DFT results

formula & symmetry & experiment & functional & remark & cell volume per atom [A^3/atom] \\
\hline
ScInSi2O7 & Imma, orthorhombic & - & DFT (PBEsol) & - & 9.4 \\
Ba4Zn3CdO4S4 & Cm, monoclinic & - & DFT (PBEsol) & - & 21.6 \\
MnAl5Cd & Ama2 & - & DFT (PBEsol) & - & 15.9 \\
lead(IV) oxide & Pnnm, orthorhombic & PbO2 (P42/mnm): volume 13.88 Å³/atom (diffraction) & DFT (r2SCAN) & - & 14.1 \\
La2LuNiAl3Ge2 & Amm2, orthorhombic & - & DFT (r2SCAN) & - & 21.0 \\
In5Ga3Te2Se6 & Cm, monoclinic & - & r2SCAN+D3(BJ) & - & 29.3 \\
Ca3Ir4Sn4 & I-43m & - & DFT (PBEsol) & - & 23.0 \\
CsInBr3 & P-1 & - & SevenNet-l3i5 (machine-learned potential) & - & 46.4 \\
InGaAlTe4 & I-4 & - & r2SCAN-L & doubtful: it relaxed to a cell whose proportions differ from the given one's by over 8% & 34.6 \\
AlPSiS & P3m1, trigonal & - & HSE06+D3 & - & 21.5 \\
Sn2S3Se & C2/m, monoclinic & - & PET-MAD-S 1.6+D3(BJ) (machine-learned potential) & - & 23.8 \\
BaMg2As2 & I4/mmm, tetragonal & - & hybrid DFT (HSE06) & - & 25.8 \\
Mg4GaSn & P4/mmm, tetragonal & - & DFT (r2SCAN) & - & 24.1 \\
mercuric sulfide & P42/mnm, tetragonal & HgS (F-43m): volume 25.05 Å³/atom (diffraction) & r2SCAN+D3(BJ) & - & 26.9 \\
La6AgIn5 & Cmmm, orthorhombic & - & DFT (PBEsol) & - & 29.1 \\
Mn5Fe2Ni3 & P4/mmm, tetragonal & - & MEAM (force field) & - & 11.8 \\